First-principles data

compound  space group  measured  method  result
TiPd$_{3}$Al  No. 63  -  r2SCAN  shear modulus μ 39 GPa; Young's modulus E 108 GPa
CrP$_{3}$O$_{9}$  No. 188  CrP3O9 (Cc): volume = 11.86 Å³/atom (293 K, diffraction)  r2SCAN+U  V/N 13.6 Å3/atom
Ti$_{3}$GeC$_{2}$ MAX phase  -  -  r2SCAN  formation energy -0.95 eV atom⁻¹
Rb$_{2}$TiTeO$_{6}$  No. 225  -  r2SCAN  shear modulus μ 116 GPa; Young's modulus E 281 GPa